DFT results

SevenNet-0 (machine-learned potential) run on NiSiTi (P-62m) finished: compression modulus = 179 GPa
PET-MAD-S 1.6 (machine-learned potential) run on Al4BInN6 (P3m1) finished: lowest ω_opt(Γ) (< 0 if imaginary) = 75.74 1/cm
HSE06@PBE run on ordered Hf0.25Zr0.75O2 (P-4m2), uniaxially strained by +2.4% along [110] finished: calculated E_gap = 5.94 eV
r²SCAN run on C2HfTa (P4/mmm) finished: formation energy = -0.97 eV per atom
PBEsol run on ordered W0.5Mo0.5Al5 (P312), (0001)-plane biaxial strain: -1% finished: lattice constant a = 4.833 angstrom, cell length c = 8.875 angstrom, ρ_calc = 5.083 g/cm^3, average nearest-neighbor distance = 2.737 angstrom, minimum first-shell coordination distance d_min of W = 2.739 angstrom, d_max from W to its first coordination shell = 2.790 angstrom
PBEsol run on cubic Na3SbSe4 finished: volume per atom = 25.4 Å³/atom [experiment: volume = 26.38 Å³/atom (diffraction)]
SevenNet-0 (machine-learned potential) run on HfN5Ti2Zr2 (I4/mmm), under biaxial strain of +2.4% in the (110) plane, other dimensions fixed finished: strain energy = 24.60 meV/atom, mean in-plane stress σ∥ (positive = tensile) = 13.61 GPa
PBE run on wurtzite GaP (P63mc) finished: reciprocal of the direction-averaged inverse hole effective mass = 0.243 m0 [experiment: GaP (F-43m): hole mass = 0.6 m_e (weighted average)]
PET-OMAD-S (machine-learned potential) run on NiPtAg6Cu8 (Pm), +2.4% biaxial strain in the (010) plane finished: volume per atom = 14.0 Å³/atom
LDA (VWN) run on Al3Co2Ni (P-3m1) finished: DOS near EF (about ±0.2 eV) = 0.693 states/eV per atom, spin polarization P close to the Fermi level = -1.56 %, maximum local spin moment = 0.302 μ_B
SevenNet-0 (machine-learned potential) run on AlAsIn2P2 (P3m1), under biaxial strain of +3% in the (0001) plane, other dimensions fixed finished: strain energy = 18.84 meV/atom, mean in-plane stress σ∥ (positive = tensile) = 3.733 GPa
PBEsol run on HfNBr, sheet, +2% biaxial strain in its plane finished: calculated E_gap = 1.83 eV
PET-OMat-S (machine-learned potential) run on CeCu2Ge2 (I4/mmm), (001)-plane biaxial strain: +1.5% finished: volume per atom = 17.9 Å³/atom
PBE run on CuAu-ordered InGaSb2 (P-4m2), +2.4% uniaxial strain along [100], other dimensions held finished: strain energy = 4.322 meV/atom, uniaxial tensile stress (negative in compression) = 1.677 GPa
PET-OMAD-S (machine-learned potential) run on NNbTa (Cm), (001)-plane biaxial strain: +4.5% finished: volume per atom = 13.8 Å³/atom
Stillinger-Weber (force field) run on ordered CdS0.5Se0.5 (R3m), (0001)-plane biaxial strain: +2% finished: strain energy = 7.944 meV/atom, mean in-plane stress σ∥ (positive = tensile) = 2.361 GPa
optB86b-vdW run on ordered AlP0.5As0.5 (P-4m2), (001)-plane biaxial strain: -2.4% finished: strain energy = 9.934 meV/atom, mean in-plane stress σ∥ (positive = tensile) = -3.055 GPa
PBEsol run on Cd2Se2Te3Zn3 (R3m) finished: formation energy = -0.36 eV per atom
PBEsol run on C2Ge2Si3Zr (R3m) finished: lattice constant a = 3.067 angstrom, cell length c = 43.74 angstrom, ρ_calc = 4.819 g/cm^3, average nearest-neighbor distance = 2.144 angstrom, minimum first-shell coordination distance d_min of Si = 1.852 angstrom, d_max from Si to its first coordination shell = 2.671 angstrom
r²SCAN run on Ge2Mn2O7Rb2 (P-31m) finished: maximum local spin moment = 4.550 μ_B
r²SCAN run on famatinite Cu3SbS4 (I-42m), +2% biaxial strain in the (001) plane, other dimensions held finished: average nearest-neighbor distance = 2.339 angstrom, minimum first-shell coordination distance d_min of S = 2.319 angstrom, d_max from S to its first coordination shell = 2.464 angstrom
PBEsol run on Hg2ZnTe3 (C2) (remark: without LO-TO splitting) finished: ω_max(Γ) = 197 1/cm
PBE+D3(BJ) run on Cl2Cu2P2Sn (Fmm2), uniaxially strained by +2.4% along [001] finished: d_max from P to its first coordination shell = 2.244 angstrom, average Poisson strain = -0.502 %
HSE06@PBE run on sinoite (N2OSi2), uniaxially strained by -2.4% along [100] finished: calculated E_gap = 6.79 eV
PET-OMAD-S (machine-learned potential) run on ordered Si0.5Ge0.5 (P-3m1) finished: C44 = 39.11 GPa
revPBE run on Cs2InTiH6 (Fm-3m) finished: net spin moment = 0.10 μ_B/atom
PBEsol run on fcc Ru finished: C44 = 275.9 GPa, ν_VRH = 0.248, polycrystalline longitudinal sound velocity = 7.066 km/s, S-wave velocity of the polycrystalline material = 4.091 km/s, Debye temperature ΘD from the average sound velocity = 567.4 K [experiment: Ru (hcp, P63/mmc): Poisson's ratio = 0.25 (298 K, annealed), longitudinal speed of sound = 6530 m/s, or 6.53 km/s (293 K), transverse speed of sound = 3740 m/s; Ru (hexagonal, P63/mmc): Debye temperature = 600 K (approximate)]
r²SCAN run on Cl6Na3Y (R-3) finished: formation energy = -2.31 eV per atom
SCAN run on HfVO4 (Pc) (remark: doubtful: it includes the strain energy of another functional's geometry) finished: formation energy = -3.28 eV per atom
PET-MAD-S 1.6 (machine-learned potential) run on F4KY (R-3m) finished: lowest ω_opt(Γ) (< 0 if imaginary) = 91.97 1/cm
WC run on NbSi4Ti (Amm2) finished: DOS near EF (about ±0.2 eV) = 0.404 states/eV per atom
PBEsol run on ordered Ge0.75Si0.25 (R3m), (0001)-plane biaxial strain: -2.25% (remark: doubtful: the gap is so narrow that the bands may be crossed or inverted) finished: calculated Eg (direct) = 0.574 eV